Task: estimate the r2SCAN meta-GGA result for Cs2K3NaH4F2 in C2 (remark: without LO-TO splitting).
Answer: top zone-centre optical mode 894 1/cm

Task: estimate the r2SCAN meta-GGA result for Mg2GeO4 in Fd-3m (+2% biaxial strain in the (001) plane) (remark: without LO-TO splitting).
Answer: top zone-centre optical mode 749 1/cm
Experiment gives unstrained Mg2GeO4 (Fd-3m) a highest zone-centre phonon of 777 cm⁻¹ (powder, Raman).

Q: What does MACE-MPA-0 (machine-learned potential) give for WPtCd in P4/nmm (+3% biaxial strain in the (001) plane) (remark: without LO-TO splitting)?
A: The top zone-centre optical mode is 146 1/cm.

Task: estimate the r2SCAN meta-GGA result for SrBi2ZrO6 in R3 (at 6 GPa) (remark: without LO-TO splitting).
Answer: top zone-centre optical mode 643 1/cm